Computed values

1. cubic W4NbSc (F-43m): GGA-PBEsol phonon-limited resistivity at 300 K 11.3 μΩ cm
2. MgMn2Hg2Te5 (Imm2), on the lattice of MgCd2Hg2Te5: r²SCAN largest spin moment on one atom 4.605 μB
3. tetragonal TaGe (I41md), constrained to the TaP lattice: DFT-LDA density of states within about 0.2 eV of the Fermi level 0.768 states/eV per atom, mean Fermi velocity 2.652 10⁵ m/s
4. tetragonal Ta2Ge3 (I4/mmm): r2SCAN+SOC density of states within about 0.2 eV of the Fermi level 0.350 states/eV per atom
5. perovskite InBiO3 (Pna21), (010) in-plane biaxial strain of +1.5%: HSE lattice constant a 6.025 Å, lattice constant b 5.539 Å, lattice constant c 8.649 Å, density 8.556 g/cm³, mean distance to the nearest neighbour 2.143 Å, shortest distance from Bi to its first shell of neighbours 2.138 Å; vs observed: InBiO3 (Pna21): a = 5.955, b = 5.602, c = 8.386 Å (diffraction, on the paper's own axes)
6. orthorhombic Cu2MgSiS2Se2 (Fmm2): SOGGA11 mean electron effective mass 0.20 m_e
7. orthorhombic CdScLaMg (Imm2): HSE density of states within about 0.4 eV of the Fermi level 0.799 states/eV per atom
8. rhombohedral Zr3N2 (R-3m), +2.4% strain along [1-100], no Poisson relaxation: DFT-LDA density of states within about 0.2 eV of the Fermi level 0.536 states/eV per atom